Computed values

When the (11-20) surface of RuCoPbO6 [P312] (5.0 Å film) is calculated with r2SCAN, the largest atomic spin magnetic moment is 1.952 μ_B.
When Ti₃NbRu₄ [P4/mmm] is calculated with PET-MAD-S 1.6 (machine-learned potential), the bulk modulus K is 165 GPa.
When the point defect Zn_In (6-fold site) in orthorhombic Ba₂In₂O₅ (1 of 8 replaced) is calculated with r2SCAN+rVV10 (remark: doubtful: the moment doesn't fit the electron count, so bands are partly filled on this k-mesh), the total magnetization of the cell is 0.667 μ_B and the largest atomic spin magnetic moment is 0.109 μ_B.
We ran PBEsol on a neutral O interstitial in PuO2 [Fm-3m] (24-atom cell) and found that its total magnetization of the cell is 30 μ_B and its largest atomic spin magnetic moment is 3.651 μ_B.
We ran PET-OMat-S (machine-learned potential) on the (010) surface of BaCu2Ga5 [Immm] (14.2 Å film) and found that its surface energy is 0.8 J m-2.
We ran LDA on Ba₉In₄(101) surface [I4/m] (5.4 Å thick film) (remark: doubtful: it includes the strain energy of another functional's geometry) and found that its surface energy is 0.7 J m-2.
We ran rev-vdW-DF2 on FePdP [P4/nmm] (remark: doubtful: it includes the strain energy of another functional's geometry) and found that its E_f is -0.5 eV/atom.
When NaBH₃(010) surface [P-1] (12.7 Å thick film) is calculated with PET-OMAD-S (machine-learned potential), the surface energy is 0.2 J m-2.
When the point defect Na_Zr in AlB2-type ZrB₂ [P6/mmm] (12.5% Na doping) is calculated with HSE06, the mean density of states in a window of roughly ±0.4 eV centred on E_F is 0.115 states/eV per atom.
When the point defect Ti_Hf (8-fold site) in Hf₅Ge₃ [P6₃/mcm] (10% Ti doping) is calculated with MS2, the mean density of states in a window of roughly ±0.4 eV centred on E_F is 0.506 states/eV per atom.
When Sc₃Ir₂Zn(110) surface [P4/mmm] (4.5 Å thick film) is calculated with SG4, the work function Φ is 3.5 eV.
When the (100) surface of ZrHgS2 [C2/c] (15.5 Å film) is calculated with HISS (remark: doubtful: it includes the strain energy of another functional's geometry), the surface energy is 0.5 J m-2.
We ran HSE06 on Sc2HfS4 [Cmmm] and found that its mean density of states in a window of roughly ±0.4 eV centred on E_F is 0.347 states/eV per atom.
We ran r2SCAN on Ti₂IrPtCu₂Al₂ [P-4m2] and found that its lattice constant a is 4.309 angstrom and its unit-cell parameter c is 6.073 angstrom.
When Pd(0001) surface [R-3m] (6.8 Å thick film) is calculated with WC (remark: doubtful: it includes the strain energy of another functional's geometry), the surface energy is 1.6 J m-2. As measured, Pd (fcc, Fm-3m) has a mean surface energy of 2.1 J/m².
We ran r2SCAN on a (10-11) film of HfB₂ (≈15 Å thick, Hf → V substitution at the outermost Hf sites) and found that its calculated bandgap energy is 0.0 eV.
When the (100) surface of VMo4 [C2/m] (6.3 Å film) is calculated with HISS, the mean density of states in a window of roughly ±0.2 eV centred on E_F is 0.559 states/eV per atom.
When MgCr₅S₈ [I-4m2] is calculated with HSE06, the mean density of states in a window of roughly ±0.4 eV centred on E_F is 0.012 states/eV per atom and the largest atomic spin magnetic moment is 3.395 μ_B.
We ran HSE06 on Co₃Cu₂Al₈ [Cmmm] and found that its mean density of states in a window of roughly ±0.4 eV centred on E_F is 0.249 states/eV per atom.
When Hg₃S₂Se(010) surface [Cmc2₁] (7.3 Å thick film) is calculated with HISS+SOC, the calculated bandgap energy is 1.8 eV.
We ran HSE06 on LaPdSiGe [Amm2] and found that its mean density of states in a window of roughly ±0.4 eV centred on E_F is 0.333 states/eV per atom and its alloy formation enthalpy from the Cmcm parent compounds LaPdGe₂ and LaPdSi₂ is 10.47 meV/atom.
When Ti₄Au₄Al₃Tl [P-43m] is calculated with PBEsol, the Voigt–Reuss–Hill shear modulus is 52.62 GPa, the Young's modulus E in the Hill approximation is 138.6 GPa, the maximum zone-centre vibrational frequency of the computational cell is 321.1 cm^-1, the alloy formation enthalpy from the F-43m parent compounds TiAuAl and TiAuTl is -0.926 meV/atom, the VRH Poisson's ratio is 0.317 and the polycrystalline P-wave velocity is 4.615 km s⁻¹.
When Co₄Ni(001) surface [Immm] (12.2 Å thick film) is calculated with PBEsol, the mean density of states in a window of roughly ±0.2 eV centred on E_F is 1.192 states/eV per atom, the spin polarisation in the vicinity of the Fermi level is -76.19 % and the largest atomic spin magnetic moment is 1.805 μ_B.
We ran MACE-MPA-0 (machine-learned potential) on ScGa₂AlO₆ [C2/c] and found that its bulk modulus K is 161 GPa.
We ran PBEsol on tetragonal TlS(100) surface [I4/mcm] (11.5 Å thick film) and found that its E_vac − E_VBM is 5.5 eV.
When the neutral point defect Cr_V (8-fold site) in V₄W₃Cr [P4/mmm] (supercell size: 32 atoms, reference: pure elements) is calculated with PBEsol, the defect formation energy is 0.0 eV.
When La₄Ni₃PtSn₂ [Cm] is calculated with r2SCAN, the average distance between Ni and its 9 nearest neighbours is 2.908 angstrom and the average distance between Pt and its 9 nearest neighbours is 2.952 angstrom.
We ran MACE-MPA-0 (machine-learned potential) on fluorite NpO₂ and found that its volume per atom is 13 Å³ per atom. In experiments on it, the volume is 13.37 Å³/atom (diffraction).
When Sc₃SbSe₂ [C2/c] is calculated with PBEsol, the bulk modulus K is 82 GPa.
We ran SevenNet-l3i5 (machine-learned potential) on V₃MnGa₂C₂ [P3m1] and found that its E_f is -0.4 eV/atom.
When Y6Ge2SbSe3 [P-1] is calculated with r2SCAN+SOC, the mean density of states in a window of roughly ±0.4 eV centred on E_F is 0.212 states/eV per atom.
When Tl₂HgSe₂(010) surface [Pbam] (5.7 Å thick film) is calculated with HSE06, the calculated E_g^dir is 2.112 eV.